Calculated properties

Q: What does DFT-PBE give for ordered MoS0.25Se1.75 in P3m1, #156?
A: The electron effective mass m* is 0.60 m0.

Q: What does DFT-PBEsol give for CaP2Zn2 in P-3m1, #164 (+1.5% isotropic strain within the (10-10) plane)?
A: The softest optical mode frequency at q = 0 (negative if unstable) is 85.57 cm⁻¹.

Task: estimate the SevenNet-l3i5 (machine-learned potential) result for Cs2GeI6Sn in P4/m, #83 (uniaxial [001] strain of -3%).
Answer: energy relative to the unstrained structure 4.348 meV atom⁻¹ and uniaxial normal stress (compression negative) -1.100 GPa

Task: estimate the DFT (LDA) result for ZrO2 in P42/nmc.
Answer: volume 10.8 Å^3/atom
Measurements on ZrO2 (P42/nmc) find a volume of 11.13 Å³/atom (diffraction).

Task: estimate the DFT (LDA) result for CuHgS2 in P-6m2.
Answer: electronic DOS in a window of about ±0.4 eV centered on the Fermi energy 0.285 states/eV per atom

Task: estimate the SevenNet-0 (machine-learned potential) result for O6PbRb2SSe in R-3m, #166.
Answer: softest optical mode frequency at q = 0 (negative if unstable) 25.81 cm⁻¹

Task: estimate the EAM (force field) result for CoPtNi6 in P4/mmm.
Answer: C44 112.3 GPa

Q: What does DFT-PBE give for Hg3Mg2S8Zn3 in P3m1, #156 (+2% isotropic strain within the (0001) plane)?
A: The calculated E_gap is 0.46 eV.

Q: What does DFT-PBE give for alpha-PbF2 in Pnma?
A: The electron effective mass m* is 0.87 m0.

Q: What does MACE-MPA-0 (machine-learned potential) give for ScInGa2O6 in R3 (at 6 GPa)?
A: The volume is 10.8 Å^3/atom.

Q: What does BLYP give for Al7Ni in P-6m2, #187?
A: The volume is 16.8 Å^3/atom.

Task: estimate the HSE06@PBE result for CaCd5O6 in P-62m, #189.
Answer: calculated E_gap 1.40 eV

Q: What does PBE+U give for BaFeBO4 in Cccm?
A: The net spin moment is 0.00 μB/atom.

Q: What does DFT-PBEsol give for a nanosheet of BiTeCl (bismuth tellurium chloride)?
A: The softest optical mode frequency at q = 0 (negative if unstable) is 97.05 cm⁻¹.

Q: What does SCAN give for ordered Ta0.25Nb0.75O2 in P2/m, #10?
A: The electronic DOS in a window of about ±0.4 eV centered on the Fermi energy is 0.412 states/eV per atom.

Q: What does DFT-PBE give for Ag11CuSn4 in Pm?
A: The length of lattice vector a is 5.218 Å, the cell parameter along the b axis is 4.795 Å, the lattice parameter c is 12.18 Å, the mass per unit volume is 9.403 g/cm³, the average nearest-neighbor distance is 2.939 Å and the cell angle beta (conventional cell) is 90.17 °.